Calculated properties

| compound | space group | system | theory | result | measured |
|---|---|---|---|---|---|
| Pd2TeSeS2 | Pc | +2.4% uniaxial strain parallel to [001] | HSE | computed direct gap E_g,dir 1.781 eV | - |
| TiIr3O8 | C2/m | - | GGA-PBEsol | minimum first-shell coordination distance d_min of Ir 1.951 Å; longest center-to-vertex distance in the Ir coordination polyhedron 2.011 Å | - |
| Mg3ZnTe4 | R-3m | - | GGA-PBEsol | ρ 5.379 g/cm³; average nearest-neighbor distance ⟨d_NN⟩ 2.910 Å; a-axis lattice constant 4.128 Å; lattice constant c 40.71 Å; mean Te-site bond distance (CN = 6) 2.926 Å | - |
| LiV2O4 | Fd-3m | - | LDA | near-Fermi-level density of states (DOS, window half-width ≈ 0.4 eV) 0.678 states/eV per atom; spin polarization ratio near the Fermi energy 55.45 %; largest local spin magnetic moment μ_spin 0.987 μ_B | - |
| Hf3Zr | Pmm2 | pressurized to 2 GPa | GGA-PBEsol | near-Fermi-level density of states (DOS, window half-width ≈ 0.2 eV) 0.817 states/eV per atom; mean carrier speed at the Fermi energy 3.275 10⁵ m/s | - |
| Ge2ZrTiO6 | R3m | +1.2% uniaxial strain parallel to [0001] | HSE | computed E_g 3.5 eV | - |
| TaNbC2 | P-6m2 | - | PET-MAD-S 1.6 (machine-learned potential) | formation enthalpy -0.6 eV/atom | - |
| HfTaNb2N4 | C2/m | -2% uniaxial strain along [100] | PET-OMat-S (machine-learned potential) | strain-induced change in total energy 3.125 meV atom⁻¹; stress along the uniaxial loading direction (positive for tension) -4.426 GPa | - |
| PbGeSi4 | Imm2 | - | PET-MAD-S 1.6 (machine-learned potential) | atomic volume 24 Å3/atom | - |
| BiCl3 | - | 2D form, in-plane ε_xx = ε_yy = -1.2% | GGA-PBE | electron affinity (EA) 3.9 eV | - |
| Sn2GeSiO8 | I-4 | - | SevenNet-0 (machine-learned potential) | bulk modulus 180 GPa | - |
| geikielite (MgTiO3) | R-3 | - | GGA-PBE | computed E_g 3.6 eV | band gap = 3.7 eV (geikielite) |
| SrRu2TiO6 | P4/mmm | - | r²SCAN | net magnetic moment μ 0.4 Bohr magnetons per atom | - |
| CO2 | Ima2 | - | GLLB-SC | CBM effective mass 1.17 m0 | - |
| moissanite-6H (SiC) | - | P63mc before relaxation | GGA-PBE | atomic volume 11 Å3/atom | volume = 10.36 Å³/atom (6-layer polytype, diffraction) |
| SnSiO4 | P2 | +2% (001) biaxial strain | rigid-ion Morse (force field) | atomic volume 17 Å3/atom | - |